Calculated properties

According to HSE06 with spin-orbit coupling, KBi2CuS4 in Cmc21 has a theoretical energy gap of 0.7 eV. At the HSE06 level, MgO2 in Pa-3 shows a theoretical energy gap of 6.3 eV. Measurements on MgO2 (Pa-3) find an optical gap of 4.41 eV (nanostructure, UV-Vis absorption). According to HSEsol, TiGe2O6 in P42/mnm has a theoretical energy gap of 3.3 eV. According to r2SCAN, Ti4CO5 in C2/m has a theoretical energy gap of 0.0 eV. At the r2SCAN level, Ba2WO3F4 in Cc shows a theoretical energy gap of 4.2 eV. At the r2SCAN level, Cr12Rh17 in I-43m shows a theoretical energy gap of 0.0 eV. According to HSE06, Cu2InAlSe3S in P1 has a theoretical energy gap of 1.6 eV. According to r²SCANh, Zn8Sn15GeO40 in Cm has a theoretical energy gap of 2.6 eV. At the r2SCAN level, In8Ru(PF6)7F6 in P-1 shows a theoretical energy gap of 0.9 eV. At the evGW0 level, MgBeSi2P4 in I-4 shows a theoretical energy gap of 2.3 eV. At the an optimally tuned hybrid with spin-orbit coupling level, Cu2AlBS4 in I-4 shows a theoretical energy gap of 3.2 eV. At the r²SCAN+rVV10 level, brannerite-type ZnV2O6 shows a theoretical energy gap of 2.5 eV. In experiments on it, the band gap is 2.09 eV (powder, diffuse reflectance). According to r²SCAN+rVV10, Y3GaC in Pm-3m has a theoretical energy gap of 0.0 eV. At the an optimally tuned hybrid with spin-orbit coupling level, tetragonal LaVO4 in I41/amd shows a theoretical energy gap of 5.2 eV. Experimentally, LaVO4 (monoclinic monazite, P21/c) has a band gap of 3.4 eV (powder, 300 K, diffuse reflectance). At the r2SCAN level, 4H-BaRuO3 in P63/mmc shows a theoretical energy gap of 0.0 eV. According to GW (G₀W₀@r²SCAN), MgCd3Se4 in P-43m (start: r²SCAN) has a theoretical energy gap of 2.4 eV.